gamma-titanium aluminide (P4/mmm), -2.4% strain applied along the [110] axis by GGA-PBEsol → volume 15.7 Å3/atom
hexagonal tantalum phosphide (TaP) (P-6m2) by GGA-PBE → volume 15.9 Å3/atom
cubic HfNiGe (F-43m) by GGA-PBEsol → volume 16.1 Å3/atom
IrO2 (P42/mnm), at 12 GPa by DFT-LDA → volume 10.0 Å3/atom [observed: IrO2 (P42/mnm) at ambient pressure: volume = 10.68 Å³/atom (diffraction)]
rock-salt TiN (Fm-3m), -1% uniaxial strain along [111] by RPBE → volume 9.8 Å3/atom [observed: unstrained TiN (Fm-3m): volume = 9.49 Å³/atom (diffraction)]
MgCNi3 (Pm-3m) by PET-OMAD-S (machine-learned potential) → volume 10.7 Å3/atom
trigonal palladium ditelluride (PdTe2) (P-3m1), under 2 GPa pressure by revPBE → volume 25.3 Å3/atom [observed: PdTe2 (P-3m1) at ambient pressure: volume = 23.90 Å³/atom (113 K, diffraction)]
hexagonal diamond silicon (P6_3/mmc), +2.4% strain applied along the [11-20] axis by GFN1-xTB (tight binding) → volume 22.3 Å3/atom [observed: unstrained Si (Fd-3m): volume = 20.02 Å³/atom (298 K, diffraction)]
hexagonal LaZn5 (P6/mmm) by GGA-PBE → volume 17.9 Å3/atom [observed: volume = 18.36 Å³/atom (296 K, diffraction)]
scheelite strontium tungstate (I4_1/a) by DFT-LDA → volume 13.8 Å3/atom
beta-strontium cyanamide by PET-OMat-S (machine-learned potential) → volume 17.7 Å3/atom [observed: volume = 17.12 Å³/atom (293 K, diffraction)]
cubic cesium germanium tribromide by SCAN → volume 33.6 Å3/atom